DFT results

| Crystal | Space group | lab value | Functional | Total magnetic moment per atom [Bohr magnetons per atom] |
|---|---|---|---|---|
| Cl₂CoO₂Sr₂ | I4/mmm | - | r2SCAN+U | 0.00 |
| FeNp | Fd-3m | - | r2SCAN meta-GGA | 0.52 |
| BCoRh₂Sc | P4/mmm | - | r2SCAN meta-GGA | 0.20 |
| Cu2MgMn4(PO4)6 | P1 | - | r2SCAN+U | 0.38 |
| CuFe₂Ga | I4/mmm | CuFe2Ga (F-43m): saturation moment per atom 0.9 μB (polycrystal, 5 K, SQUID magnetometry at 5 T) | r2SCAN meta-GGA | 1.27 |
| Co₅Ni | Amm2 | - | r2SCAN meta-GGA | 1.59 |
| CrMgO₁₀Si₄ | P4/ncc | - | r2SCAN+U | 0.00 |
| YAg2F6 | C2/m | - | r2SCAN meta-GGA | 0.11 |
| SrCo12B6 | R-3m | - | r2SCAN meta-GGA | 0.54 |
| InSb₂Ti₈ | C2/m | - | r2SCAN meta-GGA | 0.00 |
| tetragonal gadolinium dicarbide | - | - | r2SCAN meta-GGA | 0.00 |
| MoO₇P₂ | P2₁/c | - | r2SCAN+U | 0.20 |